Calculated properties

DFT (LDA) run on K4In4AsP3 (space group P1) (remark: doubtful: it includes the strain energy of another functional's geometry) finished: enthalpy of formation = -0.45 eV/atom
mTASK run on CoFCl (space group P21/m) finished: net magnetic moment μ = 1.00 μB/atom
DFT-r2SCAN run on PtPd6Ag2 (space group C2/m), (100) surface, 8.3 Å film finished: surface energy σ = 1.57 J/m^2
r²SCAN+rVV10 run on ScRhCoIn (110) (space group F-43m), 8.8 Å thick film finished: WF = 4.26 eV
DFT-PBEsol run on Mo3Zn2N (space group P4132) finished: polycrystalline longitudinal sound velocity = 6.493 km/s, polycrystalline transverse sound velocity = 3.455 km/s, Debye temperature ΘD from the average sound velocity = 492.4 K
DFT (LDA) run on Sc3BC3 (110) (space group P4/mmm), 4.7 Å thick film finished: density of states within about 0.2 eV of the Fermi energy = 0.133 states/eV per atom
DFT-r2SCAN run on Cr2As (space group P4/nmm) (remark: doubtful) finished: volume = 15.0 A^3/atom [experiment: volume 13.64 Å³/atom (diffraction)]
PET-OMat-S (machine-learned potential) run on Sc2Co3In (space group P63/mmc) finished: volume = 15.7 A^3/atom
DFT-HSE06 run on In3GaAl3P7 (space group Imm2), point defect Hf_In (site 1 of 3), substitution level 1/6 finished: calculated HOMO-LUMO gap = 0.000 eV
DFT-HSE06 run on Ga3Al3N5P (space group Cm), neutral Al interstitial, 36-atom cell, from the pure elements (remark: doubtful: it includes the strain energy of another functional's geometry) finished: E_f = 4.89 eV
DFT-PBEsol run on gamma-LiFeO2 (space group I41/amd) finished: net magnetic moment μ = 0.74 μB/atom
DFT-r2SCAN run on Pt6Ga8Ge (space group R-3) finished: density of states within about 0.4 eV of the Fermi energy = 0.205 states/eV per atom
DFT-r2SCAN run on Ta3NbS8 (space group Immm) finished: volume = 20.2 A^3/atom
r²SCAN+rVV10 run on WO2Cl2 (space group Cc), sheet, 1 layer finished: effective mass of electrons = 0.52 m₀
HISS run on Mg2Cd3Te5 (100) (space group Imm2), 4.6 Å thick film (remark: doubtful: it includes the strain energy of another functional's geometry) finished: surface energy σ = 0.26 J/m^2
DFT (LDA) run on Sr2MoAlO6 (space group Fm-3m), point defect V_Sr (q = 0), 40-atom simulation cell, with respect to the elemental phases (remark: doubtful: it includes the strain energy of another functional's geometry) finished: E_f = 4.68 eV
vdW-DF-cx run on Sc2Co4MgZn (space group Amm2) (remark: doubtful: it includes the strain energy of another functional's geometry) finished: enthalpy of formation = -0.17 eV/atom
rVV10 run on PtTeSe4 (space group C2/m), point defect As_Se (2-fold site), substitution level 1/24 finished: length of lattice vector a = 12.30 Å, length of lattice vector b = 3.910 Å, c = 7.136 Å, average nearest-neighbor distance at the 2-coordinate dopant site = 2.566 Å, relative change in mean atomic volume = -0.227 %
TM run on Cd2SnPbAs2Sb2 (space group C2) (remark: doubtful: it includes the strain energy of another functional's geometry) finished: energy of mixing ΔE_mix (reference states: CdSnAsSb and CdPbAsSb, both in space group I212121) = -0.272 meV per atom
DFT (LDA) run on BaMgAu2Zn (space group C2) (remark: doubtful: it includes the strain energy of another functional's geometry) finished: enthalpy of formation = -0.50 eV/atom
r²SCAN+rVV10 run on Fe4CoGa (space group P4/mmm), Zn substituting for Ga, 1 in 4 (remark: doubtful) finished: total spin moment per cell = 49.14 μ_B
DFT-HSE06 run on K2SnSe3 (space group P-1), point defect Se_i (q = 0), 36-atom simulation cell, with respect to the elemental phases finished: E_f = 0.63 eV
OFR2 run on Mg15AgSi8 (space group Cm) finished: density of states within about 0.4 eV of the Fermi energy = 0.242 states/eV per atom
DFT-r2SCAN run on AgZn2GaO4 (space group I-42m) finished: length of lattice vector a = 4.840 Å, c = 8.589 Å